DFT results

| Compound | Space group | System | Functional | Remark | Result | experimental value |
|---|---|---|---|---|---|---|
| triclinic Bi7O48PdPtSc7Sr16(1-10) surface | No. 1 | - | r²SCAN | - | surface energy σ 1.2 J m-2 | - |
| monoclinic AlO5PV(100) surface | No. 15 | - | r²SCAN | - | surface energy σ 1.2 J m-2 | - |
| HfTi3N4 | P63/mmc | - | r²SCAN | - | G-modulus 189 GPa; elastic modulus 465 GPa | - |
| CaGa2SiO6 | P21/c | - | r²SCAN | - | G-modulus 56 GPa; elastic modulus 145 GPa | - |
| trigonal Al2BaGe2 | No. 164 | - | r²SCAN | - | volume 25 Å^3/atom | Al2BaGe2 (I4/mmm): volume 23.56 Å³/atom (diffraction) |
| monoclinic AlB2GaO6 | No. 13 | - | HSE06 | - | calculated band gap 7.0 eV | - |
| LiPr4CuO8 | Cmmm | - | r²SCAN | - | E_form -2.9 eV atom⁻¹ | - |
| orthorhombic BaCu2Te2 | No. 62 | - | the study of doping limits (r2SCAN, against HSE06's band edges) | - | Fermi-level limit for hole doping, measured upward from the top of the valence band -0.56 eV; CBM energy minus n-type Fermi-level pinning energy 1.09 eV | - |
| Be4BO4N | R3m | - | r²SCAN | - | mass per unit volume 3.13 g/cc; cohesive energy (E_coh) 6.34 eV atom⁻¹ | - |
| Nb5Tl2Te2 | I4/mmm | - | PBEsol | - | mass per unit volume 9.47 g/cc; DOS at the Fermi level 0.94 per eV per atom | - |
| monoclinic OTi(010) surface | No. 12 | - | r2SCAN+U | - | E_ads (H2O, metal/metalloid ion site) -0.63 eV; E_ads (NH3, metal/metalloid ion site) -0.81 eV; relative energy of adsorption ΔE_ad(H2O) − ΔE_ad(NH3) at a surface metal or metalloid ion 0.17 eV | - |
| Hf2Pt2AlSb | P-4m2 | - | r²SCAN | - | magnetic moment per atom 0.0 μB/atom | - |
| CaLaCu3Si | Cmmm | - | r²SCAN | - | bulk modulus K 70 GPa | - |
| triclinic Al16Br11I13P8 | No. 1 | - | r²SCAN | - | E_form -0.9 eV atom⁻¹ | - |
| rhombohedral SSeW | No. 160 | - | vdW-DF3-opt2 | - | calculated band gap 0.9 eV | SSeW (R3m): optical gap 1.84 eV (film, 1 layer, photoluminescence band centre) |
| orthorhombic MnN2Si(110) surface | No. 33 | - | r²SCAN | - | surface energy σ 2.0 J m-2 | - |
| orthorhombic N2SiTi4(023) surface | No. 63 | - | r²SCAN | - | surface energy σ 2.2 J m-2 | - |
| orthorhombic CaO2Zn(102) surface | No. 62 | - | r²SCAN | - | surface energy σ 1.2 J m-2 | - |
| Lu6V5SiO24 | I-4m2 | - | r2SCAN+U | the magnetic order is undecided | highest magnetic moment on any atom 0.17 Bohr magnetons; magnetization 0.03 T; energy of the lowest non-ferromagnetic order relative to the ferromagnetic state 0.0 meV per magnetic atom | - |
| SnTe | P213 | - | r2SCAN+rVV10 | - | mass per unit volume 6.24 g/cc; energy relative to competing phases 36 meV/atom; cohesive energy (E_coh) 3.23 eV atom⁻¹ | SnTe (Fm-3m): density 6.478 g/cm³, cohesive energy 2.94 eV per atom (heats of formation) |
| monoclinic HfLi2MgO4 | No. 13 | - | r²SCAN | - | G-modulus 78 GPa; elastic modulus 191 GPa | - |
| Ga2Ti2Sn2O9 | P21 | - | r²SCAN | - | mass per unit volume 5.18 g/cc; cohesive energy (E_coh) 5.49 eV atom⁻¹ | - |
| CaAg2V4O12 | P4/nbm | (201) surface | r²SCAN | - | surface energy σ 0.6 J m-2 | - |
| tetragonal Ca4SiTe2(101) surface | No. 122 | - | r²SCAN | - | surface energy σ 0.6 J m-2 | - |
| WB2 | Pmmn | (110) surface | r²SCAN | - | surface energy σ 2.8 J m-2 | - |
| cubic GePtZn(331) surface | No. 216 | - | r2SCAN+rVV10 | - | surface energy σ 1.3 J m-2 | - |
| Mn2Co3As | P-3m1 | - | r²SCAN | - | calculated band gap 0.0 eV | - |
| rhombohedral B2InO6Y | No. 148 | - | HSE06 | - | E_form -2.7 eV atom⁻¹ | - |
| orthorhombic K2NiS2 | No. 71 | - | r²SCAN | - | volume 23 Å^3/atom | - |
| monoclinic FeGaMn4(001) surface | No. 12 | - | BEEF-vdW, on RPBE's structures | relaxed again to a c axis 8% shorter than its try's | energy of adsorption E_ad of hydrogen at the BEEF-vdW level -0.30 eV; energy of adsorption E_ad of nitrogen at the BEEF-vdW level -1.25 eV; BEEF-vdW adsorption energy of H relative to that of N 0.95 eV | - |
| cubic CuNi2O4(100) surface | No. 227 | - | r²SCAN | - | work function 5.3 eV | - |
| tetragonal CaCu2O4 | No. 128 | - | r²SCAN | - | E_form -1.3 eV atom⁻¹ | - |